r²SCAN predicts that Sn₂Ti₃Zr₃P (space group P-62m) (keeping the Zr₃Ti₃Ge₂P lattice) (remark: doubtful) has a phonon-limited basal-plane resistivity at room temperature of 93.28 μΩ·cm, a c-axis ρe-ph at room temperature of 20.65 μΩ·cm, a λe-ph of 0.131 and an electron mean free path (EMFP) at room temperature of 10.85 nm.

PET-MAD-S 1.6 (machine-learned potential) gives HgCd₂MgSe₄ (space group I-42m) a volume of 28 Å3/atom.

LDA predicts that TiHf₂Se₃Te₃ (space group P3m1) (+4.5% strain along the [11-20] axis, no transverse cell relaxation) has a N(E) within ~0.2 eV of EF of 0.281 states/eV per atom.

GGA-PBEsol predicts that Sr₄As₂O (space group I4mm) (remark: doubtful) has an orientationally averaged electronic relative permittivity εr,∞ of 8.054 and a direction-averaged n(0) of 2.838.

r2SCAN+D3(BJ) gives SrBaNa₂As₂ (space group P-4m2) (remark: without LO-TO splitting) a top zone-centre optical mode of 182 1/cm.

GGA-PBEsol gives ZnBeMgSe₃ (space group P3m1) (remark: without LO-TO splitting) a top zone-centre optical mode of 516 1/cm.

HSE predicts that IrAgZn4Si2 (space group P-6m2) (on the lattice of IrRhZn4Si2) has a N(E) within ~0.2 eV of EF of 0.180 states/eV per atom.

optB88-vdW+SOC gives VFeCoSi (space group F-43m) a magnetic moment per atom of 0.5 Bohr magnetons per atom. Experimentally, VFeCoSi (alloy, Fm-3m) has a saturation moment per atom of 0.525 μB (film, 10 K, saturation magnetisation).